[DFT-PBEsol] α-SnS (Pnma) (remark: doubtful: it relaxed to a cell whose proportions differ from the given one's by over 8%): theoretical smallest direct gap = 0.658 eV [experiment: smallest direct gap = 1.33 eV (orthorhombic layered, single crystal, 300 K, spectroscopic ellipsometry)]